formula & symmetry & system & theory & remark & result & experiment \\
\hline
ordered Zn₀.₂₅Hg₀.₇₅S & No. 215 & - & Stillinger-Weber (force field) & - & ZnS–HgS mixing energy (F4̄3m endmembers as reference) 12.43 meV per atom & - \\
bcc elemental chromium & - & P = 4 GPa & PET-OMAD-S (machine-learned potential) & - & compression modulus 265 GPa & Cr (Im-3m) at ambient pressure: bulk modulus 160.2 GPa \\
MgZn₂S₃ & No. 119 & - & MS2 & - & electron effective mass 0.22 mₑ & - \\
ScGaAl₂N₄ & No. 99 & +1% [001] uniaxial strain & GGA-PBEsol & - & C33 348.6 GPa; C44 210.0 GPa; ΔE vs. the undeformed cell 0.815 meV per atom; σ_uniaxial (tensile > 0) 2.777 GPa; isotropic Poisson ratio (VRH) 0.200; longitudinal wave velocity of the polycrystalline aggregate 9.537 km/s & - \\
fluorite-type AuIn₂ & - & -2% [110] uniaxial strain & GGA-PBE & - & atomic volume 24.8 Å^3/atom & unstrained AuIn2 (Fm-3m): volume 22.91 Å³/atom (diffraction) \\
hexagonal Na3Sb & P63/mmc & - & GGA-PBEsol & - & compression modulus 20 GPa & - \\
NaCl-type strontium monotelluride & - & - & PET-OMAD-S (machine-learned potential) & - & isotropic Poisson ratio (VRH) 0.241; longitudinal wave velocity of the polycrystalline aggregate 3.469 km/s; transverse wave speed cT in a polycrystalline solid 2.028 km/s; Debye temperature derived from elastic moduli 202.6 K & - \\
InAl₂AsSb₂ & No. 119 & - & GGA-PBEsol & - & atomic volume 28.6 Å^3/atom & - \\
zinc-blende AlP & F-43m & - & PET-OMat-S (machine-learned potential) & - & atomic volume 20.9 Å^3/atom & - \\
ZrC2 & P6/mmm & - & GGA-PBEsol & - & atomic volume 9.4 Å^3/atom & - \\
Ni₃In₂S₂ shandite & - & - & GGA-PBE & - & atomic volume 16.6 Å^3/atom & - \\
löllingite-type ruthenium diarsenide & - & - & PET-OMAD-S (machine-learned potential) & without LO-TO splitting & highest phonon wavenumber at q = 0 (without LO–TO splitting) 298 cm^-1 & - \\
normal spinel Mg2SnO4 & Fd-3m & - & PET-OMAD-S (machine-learned potential) & - & average lattice thermal conductivity at room temperature 26.17 W/m-K; average κL at room temperature (isotopically pure) 27.45 W/m-K & - \\
graphite (carbon) & No. 194 & +0.5% biaxial strain parallel to (0001) & rev-vdW-DF2 & - & Voigt–Reuss–Hill shear modulus 119.7 GPa; VRH Young's modulus 285.0 GPa; C11 1033 GPa; C12 165.4 GPa; C13 -7.14 GPa; C33 42.52 GPa & unstrained C (graphite, P63/mmc): shear modulus 9.7 GPa (polycrystal, 298 K, isotropic graphite, extrapolated to zero porosity), Young's modulus 1000 GPa (single crystal, whisker, tensile along whisker axis), C11 1060 GPa (298 K, highly ordered pyrolytic graphite, in air), C12 180 GPa (single crystal, 293 K), C13 15 GPa (single crystal, 293 K), C33 36.5 GPa (298 K, highly ordered pyrolytic graphite, in air) \\
L12 Pd₃Au & - & - & PET-OMAD-S (machine-learned potential) & - & atomic volume 15.1 Å^3/atom & - \\
half-Heusler HfPtGe & No. 216 & +2.4% [001] uniaxial strain, lateral dimensions fixed & r²SCAN & doubtful & electron effective mass 1.02 mₑ & - \\
B1 barium monotelluride & - & - & GGA-PBEsol & - & atomic volume 41.8 Å^3/atom & volume 42.62 Å³/atom (diffraction) \\
Ti₂Mo₂CN & No. 119 & - & r²SCAN & - & atomic volume 12.6 Å^3/atom & - \\
TiMoC & No. 119 & - & GGA-PBEsol & without LO-TO splitting & highest phonon wavenumber at q = 0 (without LO–TO splitting) 771 cm^-1 & - \\
BN (boron nitride) & No. 187 & - & HSE03 & - & calculated bandgap energy 5.43 eV & optical gap 6.04 eV (deep-UV cryogenic micro-photoluminescence of the exciton) \\
ordered Hf₀.₅Zr₀.₅N & No. 187 & - & GGA-PBE & - & heat of formation -1.80 eV atom⁻¹ & - \\
GaBP2 & P-4m2 & - & optB88-vdW & - & electron effective mass 0.26 mₑ & - \\
RhCuAl₂ & No. 123 & - & PET-OMAD-S (machine-learned potential) & - & compression modulus 153 GPa & - \\
Na2HgO2 & I4/mmm & -3% biaxial strain in the (001) plane & GGA-PBEsol & - & transverse wave speed cT in a polycrystalline solid 2.036 km/s; Debye temperature derived from elastic moduli 276.8 K & - \\
NaSbF6 & Fm-3m & at 10 GPa & PET-OMat-S (machine-learned potential) & - & atomic volume 15.3 Å^3/atom & NaSbF6 (Fm-3m) at ambient pressure: volume 17.13 Å³/atom (diffraction) \\
NaPCO & No. 160 & - & LDA & - & direction-averaged hole mass mh (harmonic mean) 1.096 mₑ & - \\
HfMoN & No. 156 & - & GGA-PBEsol & - & Debye temperature derived from elastic moduli 457.0 K & - \\
BaAlSiH & No. 156 & - & GW (G₀W₀@PBE) & - & calculated bandgap energy 1.00 eV & - \\
TiH₂ (titanium(II) hydride) & No. 139 & at the lattice parameters of HfH₂ & LDA & - & C13 29.57 GPa; C33 113.8 GPa; C44 33.20 GPa; isotropic Poisson ratio (VRH) 0.244; longitudinal wave velocity of the polycrystalline aggregate 5.922 km/s; transverse wave speed cT in a polycrystalline solid 3.445 km/s & - \\
MoAg & No. 51 & - & GGA-PBEsol & - & lowest zone-centre optic mode frequency (negative when imaginary) -106.8 cm^-1 & - \\
rock-salt lithium fluoride & - & +2% [001] uniaxial strain & r²SCAN & - & ΔE vs. the undeformed cell 0.856 meV per atom; σ_uniaxial (tensile > 0) 2.469 GPa & - \\
antifluorite dilithium selenide & - & +2% biaxial strain parallel to (111) & MS2 & - & atomic volume 18.3 Å^3/atom & unstrained Li2Se (Fm-3m): volume 18.05 Å³/atom (diffraction) \\